First-principles data

At the r2SCAN meta-GGA level, AgCuAl2S4 in I-42m, #121 (temp. 300 K) shows an intragranular κ_lat along the a axis (grain size 100 nm) of 3.1 W/(m·K), a κL ∥ b (within one 100 nm grain) of 3.1 W/(m·K) and a lattice thermal conductivity κL of an individual 100 nm crystallite along the c axis of 0.93 W/(m·K).

At the r2SCAN meta-GGA level, Ta3Sb(PO4)6 in R3, #146 (remark: without LO-TO splitting) shows a highest phonon wavenumber at q = 0 (without LO–TO splitting) of 1250 cm^-1.

According to HSE06 + SOC, mobile holes (h⁺) in Mg2Si5N8 in Cc, #9 has a Seebeck coefficient at room temperature and a carrier concentration of 1e+18 cm⁻³ of 678 μV K⁻¹, a Seebeck coefficient at room temperature and a carrier concentration of 1e+19 cm⁻³ of 479 μV K⁻¹, a Seebeck coefficient at room temperature and a carrier concentration of 1e+20 cm⁻³ of 284 μV K⁻¹ and a Seebeck coefficient at room temperature and a carrier concentration of 1e+21 cm⁻³ of 106 μV K⁻¹.

At the r2SCAN meta-GGA level, hexagonal lanthanum orthophosphate shows a highest LO frequency of the IR-active modes of 1139 cm^-1.

According to HSE06 + SOC, W2Se3S in P-6m2 has an undoped Seebeck coefficient at 600 K of -146 μV K⁻¹ and an undoped Seebeck coefficient at 900 K of -101 μV K⁻¹.

According to r²SCAN+U, GdFeO3-type bismuth manganese trioxide (remark: without LO-TO splitting) has a highest phonon wavenumber at q = 0 (without LO–TO splitting) of 540 cm^-1. In the lab, BiMnO3 (monoclinic distorted perovskite, C2/c) shows a highest zone-centre phonon of 635 cm⁻¹ (single crystal, 300 K, Raman).

According to r2SCAN meta-GGA, TiV2O7 in Pa-3 has a Raman shift Δν̃ of the most intense peak of 744 cm^-1, a percentage of the total Raman spectral area in the strongest line of 55, an absolute Raman efficiency of the dominant peak of 2300 ×10⁻⁹ per cm per sr, a total Raman scattering efficiency S of 4200 ×10⁻⁹ per cm per sr and an average high-frequency dielectric constant ε∞ of 4.86.

At the r²SCAN and PBEsol+U level, Cu4MnSi2S7 in C2 shows an electronic dielectric constant of 8.14, a lattice contribution to the permittivity ε_latt of 2.01, a n of 2.85, an optical birefringence of 0.075, a normal-incidence reflectance below the band gap of 0.231 and an optical polarizability of 42.2 Å³ per formula unit.